| Formula | Space group | Case | Theory | Remark | Highest zone-center phonon frequency [cm⁻¹] | experimental value |
|---|---|---|---|---|---|---|
| orthorhombic Mg₂PN₃ | Cmc2₁ | +1% axial strain along [001] at fixed cross-section | DFT (r2SCAN) | without LO-TO splitting | 997 | - |
| orthorhombic AlGa₃P₄ | Amm2 | - | DFT (PBEsol) | without LO-TO splitting | 437 | - |
| NbAu2 | P6/mmm | - | DFT (PBEsol) | without LO-TO splitting | 177 | - |
| rhombohedral Sn₃Ge₄S₃Se₄ | R3m | - | SevenNet-l3i5 (machine-learned potential) | without LO-TO splitting | 259 | - |
| trigonal ZrGe₂O₆ | P3̄1m | - | DFT (r2SCAN) | without LO-TO splitting | 768 | - |
| trigonal YLaCN₂O₂ | P3m1 | - | DFT (PBEsol) | without LO-TO splitting | 2113 | - |
| monoclinic SnThRb₂S₄ | P2/m | - | PET-MAD-S 1.6 (machine-learned potential) | without LO-TO splitting | 297 | - |
| cubic SnLa₃O | Pm3̄m | (001) plane strained biaxially by +0.8% | hybrid DFT (HSE06) | without LO-TO splitting | 355 | - |
| rhombohedral Al₂Ga₅P₄As₃ | R3m | - | PET-OMAD-S (machine-learned potential) | without LO-TO splitting | 434 | - |
| γ-titanium aluminide | - | - | SevenNet-0 (machine-learned potential) | without LO-TO splitting | 256 | - |
| dry ice (carbon dioxide) | - | P = 4 GPa | rVV10 | without LO-TO splitting | 2319 | CO2 (alpha-CO2 (cubic), Pa-3): highest zone-centre phonon 2344 cm⁻¹ (film, 65 K, infrared transmission spectroscopy) |
| orthorhombic IrAgNiCo | Pmm2 | +1% uniaxial strain parallel to [010] | DFT (r2SCAN) | without LO-TO splitting | 237 | - |
| trigonal Mg₃BeSeTe₃ | P3m1 | - | PET-MAD-S 1.6 (machine-learned potential) | without LO-TO splitting | 455 | - |
| monoclinic Bi₃Al₂Ga₃Sb₂ | C2 | (001) plane strained biaxially by +2.4% | SevenNet-l3i5 (machine-learned potential) | without LO-TO splitting | 221 | - |
| monoclinic Sn₄Cu₂Ni | C2/m | +2% uniaxial strain parallel to [001] | DFT (PBEsol) | without LO-TO splitting | 226 | - |
| ZrSe5 | Cmcm | - | optPBE-vdW | without LO-TO splitting | 289 | - |